DFT results

We ran r2SCAN+rVV10 on MgBe2N2 (I4/mcm) and found that its average volume per atom is 8.9 A^3/atom. In the lab, MgBe2N2 (P-3m1) shows a volume of 7.70 Å³/atom (diffraction). We ran r²SCAN on Ca₂UO₅ (C2/c) and found that its bulk modulus K is 102 GPa. When Nb₂Co(321) surface (I4/mcm) (spin polarization neglected) is calculated with r²SCAN, the electron work function is 4.09 eV. We ran r²SCAN on the (001) surface of Li2Se2 (P-1) and found that its E_surf is 0.18 J m⁻². We ran r2SCAN+rVV10 on rocksalt LaSb and found that its bulk modulus K is 57 GPa. In the lab, it shows a bulk modulus of 71.5 GPa. When NbIrGe (Pnma) is calculated with r²SCAN, the formation enthalpy is -0.59 eV per atom. We ran r²SCAN on PbSn3O8 (Immm) and found that its r2SCAN-BTE phonon thermal conductivity at 300 K, maximised over all directions is 31.11 W/m·K. We ran G0W0 from r2SCAN on SnGeO₄ (I4̄) and found that its onset of fast impact ionization (II) by conduction electrons in one-shot GW is 12.42 eV, its theoretical G₀W₀ bandgap E_g entering the impact ionisation rates is 5.77 eV and its hot-electron lifetime 15 eV above the conduction band edge (G0W0) is 3.52 fs.